{"compound": "AgInMgSe3", "space_group": "#8", "method": "r2SCAN+rVV10", "theoretical Eg^dir [eV]": 0.70}
{"compound": "lutetium(III) sulfide", "space_group": "#167", "method": "r2SCAN+rVV10", "density ρ [g/cm^3]": 6.33, "crystal binding energy relative to isolated atoms [eV per atom]": 6.00, "experimental value": "density 6.25 g/cm³ (corundum, X-ray density, X-ray diffraction)"}
{"compound": "BaCuInS3", "space_group": "Pmn21", "method": "r2SCAN+rVV10", "enthalpy of formation [eV per atom]": -1.2}
{"compound": "chromium germanium carbide MAX phase(10-12) surface", "space_group": "#194", "method": "r2SCAN meta-GGA", "surface energy σ [J/m^2]": 1.6}
{"compound": "BiSbSc2", "space_group": "#166", "method": "r2SCAN meta-GGA", "bulk modulus K [GPa]": 67}
{"compound": "Bi30GeIn32Te", "space_group": "#25", "method": "r2SCAN+rVV10", "magnetic moment [μ_B/atom]": 0.0}
{"compound": "KLiO", "space_group": "#129", "method": "r2SCAN+rVV10", "theoretical band-gap energy [eV]": 4.1}
{"compound": "CdBe4Te5", "space_group": "P-4m2", "method": "a fit to the RPA's screening (on r2SCAN's bands)", "inverse screening length [Å⁻¹]": 1.20}
{"compound": "B4Hf3Pb2", "space_group": "#187", "method": "DFT (PBEsol)", "magnetic moment [μ_B/atom]": 0.0}
{"compound": "Ag2Au4Pt3(001) surface", "space_group": "#12", "method": "r2SCAN+rVV10", "vacuum work function [eV]": 5.2}
{"compound": "calcium scandate(110) surface", "space_group": "#63", "method": "r2SCAN meta-GGA", "surface energy σ [J/m^2]": 1.4}
{"compound": "O16TcTi7", "space_group": "#15", "method": "r2SCAN meta-GGA", "bulk modulus K [GPa]": 194}
{"compound": "BeCdTe2", "space_group": "#33", "method": "r2SCAN+rVV10", "density ρ [g/cm^3]": 5.63, "energy above the lowest-energy combination of other phases [meV atom⁻¹]": 18, "crystal binding energy relative to isolated atoms [eV per atom]": 3.03}
{"compound": "potassium manganate(VII)", "space_group": "#62", "method": "r2SCAN+rVV10", "volume [Å3/atom]": 15, "experimental value": "volume 16.20 Å³/atom (diffraction)"}
{"compound": "Cs2F4Sr", "space_group": "#55", "method": "r2SCAN meta-GGA", "volume [Å3/atom]": 24}
{"compound": "γ-tin(IV) nitride", "method": "r2SCAN meta-GGA", "modulus of rigidity [GPa]": 107, "modulus of elasticity [GPa]": 270, "experimental value": "shear modulus 64 GPa (γ, spinel, nanoindentation)"}